Simulation summary

[PET-OMAD-S (machine-learned potential)] Cu2Te (space group C2/c): heat of formation = 0.23 eV per atom [observed: Cu2Te (hexagonal, P6/mmm): formation enthalpy -41.8 kJ/mol (298 K)]
[SevenNet-0 (machine-learned potential)] wurtzite MgSe (space group P63mc): average volume per atom = 27.0 Å³ per atom
[DFT-PBE] trigonal BaGaGeH (space group P3m1, no. 156), ε_biax = +1.5% in the (11-20) plane: ΔE vs. the undeformed cell = 2.622 meV atom⁻¹, mean in-plane stress (negative in compression) = 1.344 GPa
[DFT-PBEsol] ordered W₀.₅Mo₀.₅S₂, free-standing 2D crystal: min. optical phonon freq. at Γ (imag. as negative) = 144.9 1/cm
[PBE0@PBE] LaHfNO2 (space group Pmma), at 6 GPa: computed lowest direct bandgap = 3.199 eV [observed: LaHfNO2 (Pnma) at ambient pressure: band gap 3.35 eV]
[HSE03] trigonal BN₆Sc₄Y (space group P3m1, no. 156): computed bandgap energy = 1.57 eV
[SevenNet-l3i5 (machine-learned potential)] CuPt-ordered GaAlAs2 (space group R3m), -0.75% uniaxial strain along [0001]: min. optical phonon freq. at Γ (imag. as negative) = 68.87 1/cm
[HSE06@PBE] triclinic Ge₂O₈SiSn (space group P-1, no. 2), ε_biax = +1% in the (001) plane: computed lowest direct bandgap = 3.624 eV
[DFT-PBEsol] zinc-blende GaP (space group F-43m, no. 216): VRH Poisson's ratio = 0.240, empirically estimated Vickers hardness = 8.036 GPa, longitudinal wave speed cL in a polycrystal = 6.114 km/s, aggregate shear-wave velocity VS = 3.576 km/s, elastic-constant Debye temperature TD = 434.3 K [observed: Poisson's ratio 0.31 (single crystal), hardness 940 kgf/mm² (zincblende), longitudinal speed of sound 6.32 km/s (298 K), transverse speed of sound 3.75 km/s, Debye temperature 445 K (cubic, 300 K)]
[HSE06@PBE] rhombohedral B₂CaO₆Sn (space group R-3, no. 148), under 16 GPa: computed lowest direct bandgap = 6.757 eV
[DFT-HSE06] Sb2TaNbSe8, sheet (remark: doubtful: the step to a band edge, which was taken from another method's bands, may not hold here): computed bandgap energy = 0.00 eV
[DFT-PBE] trigonal SeSnSr₃ (space group P3m1, no. 156): calculated density = 3.756 g/cm3, mean nearest-neighbour (NN) spacing = 3.222 Å, a-axis length = 5.201 Å, c = 8.693 Å, average distance from the Sn site to its 6 nearest neighbors = 3.297 Å